DFT results

SnReSe4 (P3m1) (on the lattice of SnReS4) was studied in PBE, where its calculated E_gap equals 0.00 eV.
Within MACE-MPA-0 (machine-learned potential), NbTi3O8 (C2/m) (+2.4% uniaxial strain along [100]) is found to have a strain energy of 2.451 meV/atom and a σ (uniaxial, tension positive) of 3.026 GPa.
When MnSi (P213) is measured, the ordered moment is 0.4 μB (B20, for Mn, approximate, low-temperature helical phase). B20 MnSi (P213) was studied in PBEsol, where its average DOS within approximately ±0.2 eV of the Fermi level equals 0.683 states/eV per atom, its spin polarization around the Fermi energy equals -36.50 % and its highest spin magnetic moment among all atomic sites equals 0.933 μ_B.
When MnO (Fm-3m) is measured, the formation enthalpy is -385.2 kJ/mol, or -1.996 eV/atom (powder, tabulated thermochemical value). wurtzite MnO (ferromagnetic configuration) was studied in LAK (remark: doubtful: it includes the strain energy of another functional's geometry), where its E_form equals -2.02 eV/atom.
Within HSE06@PBE, a sheet of Mo₂S₃Se (remark: doubtful) is found to have an electron affinity χ of 4.03 eV.
Within PBEsol, tetragonal Li₄CaSe₂I₂ (No. 123) is found to have a bulk modulus of 25 GPa.
monoclinic TaNbO₅ (No. 11) (at a pressure of 16 GPa) was studied in PBEsol, where its hole eff. mass (directional harmonic avg.) equals 1.926 m₀.
Within PBEsol, tetragonal Ca₂TiPbO₆ (No. 123) (remark: doubtful) is found to have a hole eff. mass (directional harmonic avg.) of 0.545 m₀.
Within PBEsol, tetragonal PbBr₂ (No. 136) (-1% equibiaxial strain in (001)) (remark: without LO-TO splitting) is found to have a highest optical phonon frequency at Γ of 151 1/cm.
Within r²SCAN, Heusler MnRu₂Si (No. 225) (+1.5% equibiaxial strain in (001)) is found to have an average DOS within approximately ±0.2 eV of the Fermi level of 0.535 states/eV per atom, a mean carrier speed at the Fermi energy of 3.785 10⁵ m/s, a spin polarization around the Fermi energy of 87.48 % and a highest spin magnetic moment among all atomic sites of 3.404 μ_B.
tetragonal Na₂TaNbO₆ (No. 123) (-4.5% equibiaxial strain in (001)) was studied in PBEsol (remark: doubtful), where its hole eff. mass (directional harmonic avg.) equals 1.583 m₀.
Within r²SCAN, cubic Mg₃ZnO₄ (No. 221) is found to have a cell volume per atom of 9.4 Å^3/atom.
Within PBE, rhombohedral Cs₂LiInCl₆ (No. 166) is found to have a hole eff. mass (directional harmonic avg.) of 1.932 m₀.
Ag2AlGaSe4 (I-4) was studied in LDA, where its electron band mass equals 0.08 m₀.
As measured, CdTe (zincblende, F-43m) at ambient pressure has an electron mass of 0.1 m_e. Within LDA, zinc-blende CdTe (at a pressure of 2 GPa) is found to have an electron band mass of 0.06 m₀.
Within MACE-MPA-0 (machine-learned potential), tetragonal Pb₆SnSe₇ (No. 139) is found to have a lowest optical-branch frequency at the BZ center (negative for an imaginary mode) of -58.16 1/cm.